Calculated properties

Task: estimate the PET-OMat-S (machine-learned potential) result for monoclinic Co3 Pt1 Si4 (#6) (remark: without LO-TO splitting).
Answer: maximum zone-center phonon frequency (no LO-TO splitting) 438 cm⁻¹

Task: estimate the PET-OMat-S (machine-learned potential) result for orthorhombic Si4 Ti1 V1 (#22) (remark: without LO-TO splitting).
Answer: maximum zone-center phonon frequency (no LO-TO splitting) 455 cm⁻¹

Task: estimate the SevenNet-l3i5 (machine-learned potential) result for MoSi2-type Hf₂Cu (#139) (+0.8% biaxial strain in the (001) plane) (remark: without LO-TO splitting).
Answer: maximum zone-center phonon frequency (no LO-TO splitting) 151 cm⁻¹

Q: What does DFT (PBE) give for orthorhombic Li2 Pd1 S2 (#71) (remark: without LO-TO splitting)?
A: The maximum zone-center phonon frequency (no LO-TO splitting) is 459 cm⁻¹.

Q: What does DFT (PBEsol) give for tetragonal barium aluminum tantalate (Ba₂AlTaO₆) (#123) (-2% biaxial strain in the (001) plane) (remark: without LO-TO splitting)?
A: The maximum zone-center phonon frequency (no LO-TO splitting) is 665 cm⁻¹.

Task: estimate the DFT (PBE) result for tetragonal ordered InP₀.₅As₀.₅ (#115) (+1% biaxial strain in the (110) plane) (remark: without LO-TO splitting).
Answer: maximum zone-center phonon frequency (no LO-TO splitting) 276 cm⁻¹

Q: What does PET-MAD-S 1.6 (machine-learned potential) give for cubic PZO (PbZrO₃) (#221) (at 5 GPa) (remark: without LO-TO splitting)?
A: The maximum zone-center phonon frequency (no LO-TO splitting) is 591 cm⁻¹.

Task: estimate the DFT (PBEsol) result for tetragonal ordered Cs₀.₅Rb₀.₅F (#123) (remark: without LO-TO splitting).
Answer: maximum zone-center phonon frequency (no LO-TO splitting) 158 cm⁻¹

Task: estimate the MACE-MPA-0+D3(BJ) (machine-learned potential) result for LaScHf2O7 (C2) (remark: without LO-TO splitting).
Answer: maximum zone-center phonon frequency (no LO-TO splitting) 758 cm⁻¹

Task: estimate the DFT (PBEsol) result for tetragonal ordered Sr₀.₅Ca₀.₅TiO₃ (#121) (+4.5% shear strain between [100] and [001]) (remark: without LO-TO splitting).
Answer: maximum zone-center phonon frequency (no LO-TO splitting) 816 cm⁻¹

Q: What does GFN1-xTB (tight binding) give for rhombohedral ordered Ge₀.₁Si₀.₉ (#160) (remark: without LO-TO splitting)?
A: The maximum zone-center phonon frequency (no LO-TO splitting) is 444 cm⁻¹.

Q: What does PET-OMat-S (machine-learned potential) give for cubic In2 Pt1 (#225) (+1% biaxial strain in the (001) plane) (remark: without LO-TO splitting)?
A: The maximum zone-center phonon frequency (no LO-TO splitting) is 130 cm⁻¹.

Q: What does WC give for trigonal ordered Cd₀.₅Zn₀.₅Se₀.₅Te₀.₅ (#156) (remark: without LO-TO splitting)?
A: The maximum zone-center phonon frequency (no LO-TO splitting) is 215 cm⁻¹.

Task: estimate the DFT (r2SCAN) result for KMgH3 (Pm-3m) (-0.75% biaxial strain in the (001) plane) (remark: without LO-TO splitting).
Answer: maximum zone-center phonon frequency (no LO-TO splitting) 1251 cm⁻¹

Q: What does PET-OMat-S (machine-learned potential) give for cubic thulium antimonide (TmSb) (#225) (remark: without LO-TO splitting)?
A: The maximum zone-center phonon frequency (no LO-TO splitting) is 130 cm⁻¹.

Task: estimate the PET-OMat-S (machine-learned potential) result for monoclinic As1 Nb2 P2 Ta1 (#8) (remark: without LO-TO splitting).
Answer: maximum zone-center phonon frequency (no LO-TO splitting) 395 cm⁻¹

Task: estimate the DFT (PBEsol) result for wurtzite indium(III) phosphide (-1% biaxial strain in the (0001) plane) (remark: without LO-TO splitting).
Answer: maximum zone-center phonon frequency (no LO-TO splitting) 333 cm⁻¹
In experiments on InP (F-43m), the highest zone-centre phonon is 304 cm⁻¹ (at room temperature, by Raman scattering, on a single crystal).

Task: estimate the PET-OMat-S+D3(BJ) (machine-learned potential) result for monoclinic C1 Cu4 S6 Si1 (#5) (remark: without LO-TO splitting).
Answer: maximum zone-center phonon frequency (no LO-TO splitting) 883 cm⁻¹

Q: What does PET-MAD-S 1.6 (machine-learned potential) give for SiO2 (P6422) (-1.6% biaxial strain in the (0001) plane) (remark: without LO-TO splitting)?
A: The maximum zone-center phonon frequency (no LO-TO splitting) is 1171 cm⁻¹.
In the lab, unstrained SiO2 (rutile (stishovite), P42/mnm) shows a highest zone-centre phonon of 967 cm⁻¹ (Raman scattering).

Q: What does DFT (PBEsol) give for tetragonal Hg3 S2 Se1 (#119) (remark: without LO-TO splitting)?
A: The maximum zone-center phonon frequency (no LO-TO splitting) is 256 cm⁻¹.

Task: estimate the MACE-MPA-0 (machine-learned potential) result for orthorhombic ordered Hf₀.₅Ti₀.₅S₂ (#65) (remark: without LO-TO splitting).
Answer: maximum zone-center phonon frequency (no LO-TO splitting) 380 cm⁻¹

Q: What does SevenNet-l3i5 (machine-learned potential) give for orthorhombic Hf2 N3 O4 Sc3 (#71) (remark: without LO-TO splitting)?
A: The maximum zone-center phonon frequency (no LO-TO splitting) is 859 cm⁻¹.

Task: estimate the AM05 result for orthorhombic Au1 Cd2 Ni1 Pb2 (#22) (remark: without LO-TO splitting).
Answer: maximum zone-center phonon frequency (no LO-TO splitting) 203 cm⁻¹

Q: What does DFT-LDA give for fluorite zirconium dioxide (at 12 GPa) (remark: without LO-TO splitting)?
A: The maximum zone-center phonon frequency (no LO-TO splitting) is 625 cm⁻¹.
Experimentally, ZrO2 (monoclinic, P21/c) at ambient pressure has a highest zone-centre phonon of 757 cm⁻¹ (highest Raman-active mode, Raman spectroscopy).

Task: estimate the SevenNet-l3i5 (machine-learned potential) result for monoclinic ordered GaAl₀.₅In₀.₅Se₃ (#8) (remark: without LO-TO splitting).
Answer: maximum zone-center phonon frequency (no LO-TO splitting) 396 cm⁻¹

Q: What does PBE+D3(BJ) give for orthorhombic chromium(VI) oxide (CrO₃) (#40) (+0.75% uniaxial strain along [001]) (remark: without LO-TO splitting)?
A: The maximum zone-center phonon frequency (no LO-TO splitting) is 1049 cm⁻¹.

Q: What does DFT (PBEsol) give for rhombohedral ordered GeS₀.₅Se₀.₅ (#166) (at 0.5 GPa) (remark: without LO-TO splitting)?
A: The maximum zone-center phonon frequency (no LO-TO splitting) is 200 cm⁻¹.

Q: What does DFT-LDA give for rocksalt tantalum monocarbide (remark: without LO-TO splitting)?
A: The maximum zone-center phonon frequency (no LO-TO splitting) is 569 cm⁻¹.

Task: estimate the PET-OMat-S (machine-learned potential) result for trigonal Bi1 Cu1 Te2 (#156) (remark: without LO-TO splitting).
Answer: maximum zone-center phonon frequency (no LO-TO splitting) 169 cm⁻¹

Q: What does DFT (PBEsol) give for tetragonal Al1 As3 Sb2 (#119) (remark: without LO-TO splitting)?
A: The maximum zone-center phonon frequency (no LO-TO splitting) is 339 cm⁻¹.

Q: What does DFT (PBE) give for GeHfO4 (Cmmm) (-2.4% uniaxial strain along [001]) (remark: without LO-TO splitting)?
A: The maximum zone-center phonon frequency (no LO-TO splitting) is 790 cm⁻¹.

Q: What does MACE-MPA-0 (machine-learned potential) give for Rh3Si2 (P-3m1) (-1% biaxial strain in the (0001) plane) (remark: without LO-TO splitting)?
A: The maximum zone-center phonon frequency (no LO-TO splitting) is 353 cm⁻¹.